* Zn2HgSeTe2 [I-4m2], substitutional Li on the Hg site, on 1 of 5 sublattice sites: AM05 calculated maximum gap around the Fermi energy 0.525 eV, calculated energy gap between occupied and unoccupied states 0.000 eV
* InCu7O4 [C2/m], neutral vacant O site (3-fold site), 24-atom simulation cell: hybrid DFT (HSE06) (remark: doubtful) calculated maximum gap around the Fermi energy 0.945 eV, calculated energy gap between occupied and unoccupied states 0.945 eV
* In2AlGaO6 [R3], neutral O interstitial, 40-atom cell: PBE0@PBE calculated maximum gap around the Fermi energy 4.407 eV, calculated energy gap between occupied and unoccupied states 4.407 eV
* α-cadmium diphosphide, neutral vacant P site (site 1 of 2), 24-atom simulation cell: DFT (r2SCAN) calculated maximum gap around the Fermi energy 0.550 eV, calculated energy gap between occupied and unoccupied states 0.184 eV [expt.: undoped CdP2 (phase not stated): band gap = 1.93 eV (approximate)]
* cubic calcium difluoride, neutral interstitial Cu atom, 24-atom simulation cell: DFT (LDA) calculated maximum gap around the Fermi energy 1.775 eV, calculated energy gap between occupied and unoccupied states 0.095 eV [expt.: undoped CaF2 (fluorite, Fm-3m): band gap = 12.0 eV]
* hexagonal lithium iodide: DFT (r2SCAN) calculated maximum gap around the Fermi energy 5.149 eV, calculated energy gap between occupied and unoccupied states 5.149 eV [expt.: LiI (P63mc): optical gap = 6.12 eV (film, exciton spectrum)]
* ZrO2 (zirconium oxide) [P4_2/nmc]: SCAN calculated maximum gap around the Fermi energy 4.542 eV, calculated energy gap between occupied and unoccupied states 4.542 eV [expt.: band gap = 5.8 eV (tetragonal)]
* ordered Mg0.75Zn0.25O [P3m1], substitutional Au on the Zn site, on 1 of 4 sublattice sites: HSEsol calculated maximum gap around the Fermi energy 1.692 eV, calculated energy gap between occupied and unoccupied states 0.000 eV, total spin moment ms of the cell 1 Bohr magnetons, largest atomic spin magnetic moment 0.339 Bohr magnetons
* Hf3ZrO8 [Pmm2], N substituting for O (site 6 of 6), 1 in 16: DFT (PBE) calculated maximum gap around the Fermi energy 2.936 eV, calculated energy gap between occupied and unoccupied states 0.366 eV
* ordered Mg0.8Cd0.2Se [Cm], neutral vacant Se site (site 1 of 5), 30-atom simulation cell: DFT (r2SCAN) calculated maximum gap around the Fermi energy 2.121 eV, calculated energy gap between occupied and unoccupied states 2.121 eV
* ordered Ge0.6Si0.4 [R-3m]: HSE06@PBE (remark: doubtful) calculated maximum gap around the Fermi energy 0.993 eV, calculated energy gap between occupied and unoccupied states 0.993 eV [expt.: Ge0.6Si0.4 (alloy, amorphous): optical gap = 1.41 eV (film, hydrogenated alloy)]
* Si2GeN4 [P2_1/m], substitutional C on the N site (site 3 of 4), on 1 of 16 sublattice sites: PBE+D3(BJ) calculated maximum gap around the Fermi energy 2.465 eV, calculated energy gap between occupied and unoccupied states 0.583 eV
* GeSi3O8 [P2/m]: PBE0 calculated maximum gap around the Fermi energy 6.703 eV, calculated energy gap between occupied and unoccupied states 6.703 eV
* Ba2PbTiO6 [P4mm], neutral vacant O site (6-fold site), 40-atom simulation cell: DFT (PBEsol) calculated maximum gap around the Fermi energy 1.054 eV, calculated energy gap between occupied and unoccupied states 1.054 eV
* Zn2STe [P3m1]: SCAN calculated maximum gap around the Fermi energy 0.816 eV, calculated energy gap between occupied and unoccupied states 0.816 eV [expt.: ZnS0.5Te0.5 (alloy): band gap = 2.36 eV]
* rock-salt barium monotelluride, neutral interstitial C atom, 32-atom simulation cell: hybrid DFT (HSE06) calculated maximum gap around the Fermi energy 1.853 eV, calculated energy gap between occupied and unoccupied states 1.853 eV, total spin moment ms of the cell 2 Bohr magnetons, largest atomic spin magnetic moment 0.722 Bohr magnetons